Calculated properties

orthorhombic GeSi2N4 (Imma, No. 74), +0.8% biaxial strain parallel to (001) by HSE06@PBE → calculated energy gap 3.13 eV
orthorhombic NiPdSi2 (Pmn21, No. 31), uniaxially strained by -1.5% along [010] by SevenNet-0 (machine-learned potential) (remark: doubtful: it relaxed to a cell whose proportions differ from the given one's by over 8%) → atomic volume 13.5 Å³/atom
CdI2-type hafnium(IV) sulfide, uniaxially strained by +2% along [11-20] by PBE+D3(BJ) (remark: without LO-TO splitting) → top zone-centre optical mode 329 cm^-1 [expt.: unstrained HfS2 (1T, P-3m1): highest zone-centre phonon 340.2 cm⁻¹ (300 K, Raman scattering)]
orthorhombic Zr2GeSiO8 (Pmmm, No. 47) by DFT (PBE) → formation energy per atom -2.62 eV atom⁻¹
SnGeBi4Te8, 2D sheet by DFT (PBEsol) (remark: doubtful: the gap is so narrow that the bands may be inverted) → electron effective mass 0.09 m₀
α-germanium(II) telluride by DFT (PBE) → lowest zone-centre optic mode frequency (negative when imaginary) 91.96 cm^-1
HfZr3Nb2N6 (P3m1) by DFT (r2SCAN) → formation energy per atom -1.65 eV atom⁻¹
trigonal Ta5NbC6 (P-3m1, No. 164) by DFT (PBEsol) → average DOS within approximately ±0.4 eV of the Fermi level 0.309 states/eV per atom
hexagonal Mo3TaS8 (P-6m2, No. 187) by DFT (PBE) (remark: doubtful) → average DOS within approximately ±0.4 eV of the Fermi level 0.174 states/eV per atom
monoclinic TaZrHf2Se8 (P2/m, No. 10), uniaxially strained by +0.5% along [010] by PBE+D3(BJ) (remark: doubtful) → average DOS within approximately ±0.4 eV of the Fermi level 0.272 states/eV per atom
hexagonal diamond elemental silicon, uniaxially strained by +0.8% along [0001] by DFT-LDA → mh* (harmonic average over directions) 0.265 m₀, strain-induced change in total energy 0.793 meV/atom, uniaxial normal stress (compression negative) 1.614 GPa [expt.: unstrained Si (Fd-3m): hole mass 0.5 m_e (single effective mass)]
YLuSi2O7 (C2) by DFT (r2SCAN) → mh* (harmonic average over directions) 2.555 m₀
HgAl2Te4 (I-4), at 2 GPa by PET-OMAD-S+D3(BJ) (machine-learned potential) → atomic volume 28.5 Å³/atom
monoclinic Nb6CP5 (P2/m, No. 10) by LDA (VWN) → calculated energy gap 0.00 eV
Zn2HfSnO6 (R3), +1.6% biaxial strain in the (11-20) plane, other dimensions held by DFT (PBE) → electron effective mass 0.27 m₀
monoclinic Al3Ga2InAs6 (Pm, No. 6) by DFT (r2SCAN) → lowest zone-centre optic mode frequency (negative when imaginary) 50.18 cm^-1
rhombohedral SnSiGe2 (R3m, No. 160), +2% biaxial strain parallel to (0001) by GFN1-xTB (tight binding) → strain-induced change in total energy 7.270 meV/atom, average in-plane normal stress (+ tensile, − compressive) 2.215 GPa
rhombohedral Ga5PAs4 (R3m, No. 160), (0001) plane strained biaxially by +1.5%, remaining dimensions unchanged by DFT (PBEsol) → calculated energy gap 0.40 eV [expt.: unstrained Ga5PAs4 (alloy, F-43m): band gap 1.62 eV (300 K)]
monoclinic MnCr2S4 (manganese thiochromite) (C2/m, No. 12), uniaxially strained by -1.2% along [010] by DFT (PBEsol) → atomic volume 15.6 Å³/atom [expt.: unstrained MnCr2S4 (Fd-3m): volume 18.45 Å³/atom (diffraction)]
tetragonal Ge5HfN8 (I-4, No. 82) by revTPSS (remark: doubtful) → mh* (harmonic average over directions) 0.840 m₀
monoclinic MnCr2K2O7 (P21, No. 4) by DFT (r2SCAN) → total magnetic moment per atom 0.00 μ_B/atom
trigonal GeTe2 (germanium ditelluride) (P3221, No. 154) by MACE-MPA-0 (machine-learned potential) → atomic volume 32.8 Å³/atom
trigonal Cd2AsBr (P3m1, No. 156), lattice parameters set to Cd2AsI values by B3LYP → calculated lowest direct band-gap energy E_dir 0.531 eV
monoclinic Zn2AsBr (P2, No. 3) by PET-MAD-S 1.6+D3(BJ) (machine-learned potential) → atomic volume 22.7 Å³/atom